Calculated properties

With DFT-PBEsol, we obtain for the cobalt nickel silicide Co3NiSi8 in C2/m, No. 12 (+3% equibiaxial strain in (100)) a calculated bandgap of 0.0 eV.
With DFT-PBEsol, we obtain for HfWSbP in Imm2, No. 44 (remark: doubtful) a N(E) within ~0.2 eV of E_F of 0.157 states/eV per atom.
With PW91, we obtain for intermetallic TaCo3 in Pm-3m, No. 221 (lattice fixed to that of TaRu3) a net magnetic moment μ of 0.5 μ_B/atom.
With DFT-PBEsol, we obtain for the zinc mercury telluride Zn3HgTe4 in P63mc, No. 186 a m_e* of 0.06 m0.
With PET-OMAD-S (machine-learned potential), we obtain for Ga3AlAs2Sb2 in Pmm2, No. 25 an average volume per atom of 26 A^3/atom.
With DFT-PBEsol, we obtain for SbAuS3 in R3c, No. 161 (P = 0.5 GPa) an average volume per atom of 22 A^3/atom.
With r²SCAN+rVV10, we obtain for InGaZnO4 in R3m (remark: doubtful: it includes the strain energy of another functional's geometry) an E_f of -2.0 eV atom⁻¹.
With rev-vdW-DF2, we obtain for WTiSe2Te2 in P-6m2, No. 187 (+1% equibiaxial strain in (0001)) an energy relative to the unstrained structure of 2.131 meV per atom and a half-trace of the in-plane stress tensor (compression negative) of 1.472 GPa.
Calculations on B2 AuZn in Pm-3m with DFT-PBEsol yield an average volume per atom of 15 A^3/atom. Measurements on it find a volume of 15.48 Å³/atom (diffraction).
With revPBE+D3(BJ), we obtain for a two-dimensional structure of Bi5SbSeTe8 (isotropic in-plane strain of +2%) a m_e* of 0.09 m0.
With DFT-PBE, we obtain for the gallium aluminum antimonide Ga2AlSb3 in Imm2, No. 44 (+1% uniaxial strain parallel to [100]) an energy relative to the unstrained structure of 0.654 meV per atom and a uniaxial normal stress (compression negative) of 0.727 GPa.
Calculations on a two-dimensional structure of MnI2 (manganese diiodide) with DFT-PBEsol (remark: not the ground state) yield a highest spin moment of any atom of 4.338 Bohr magnetons.
Calculations on FeZn2As2O8 in P21/c with PBE+U yield an E_f of -1.8 eV atom⁻¹.
Calculations on a two-dimensional structure of tin vanadium sulfide SnV2S6 with DFT-r2SCAN yield an E_vac − E_F of 6.2 eV.
Calculations on a two-dimensional structure of NbSe2 (niobium(IV) selenide) with DFT-PBE yield a N(E) within ~0.2 eV of E_F of 0.700 states/eV per atom and an average in-plane Young's modulus Y_2D of 71.99 N/m.
Calculations on Zn7S4Se3 in R3m (R3m order with 14% unlike pairs) with DFT-PBE (remark: doubtful: it includes the strain energy of another functional's geometry) yield an E_f of -0.7 eV atom⁻¹.